At the r²SCAN level, La₂CuZn₇ (#115) shows a volume of 19 Å³ per atom.
At the r²SCAN level, Nb₃C₂ (#167) shows a volume of 13 Å³ per atom.
At the r²SCAN level, Sc₆Co₅Zn (#71) shows a volume of 16 Å³ per atom.
At the r²SCAN+rVV10 level, C₆H₆OS₄ (#9) shows a volume of 13 Å³ per atom. Experimentally, it has a volume of 13.40 Å³/atom (293 K, diffraction).
According to r²SCAN, ScSnF₅ (#71) has a volume of 17 Å³ per atom.
According to r²SCAN, Cs2Ca2Be3F12 (P213) has a volume of 16 Å³ per atom. Experimentally, it has a volume of 15.99 Å³/atom (diffraction).
According to r²SCAN+rVV10, C₃H₂Cl₃N₃ (#14) has a volume of 15 Å³ per atom. Experimentally, it has a volume of 15.32 Å³/atom (173 K, diffraction).
According to r²SCAN, Sc₈CO₃N₄ (#166) has a volume of 11 Å³ per atom.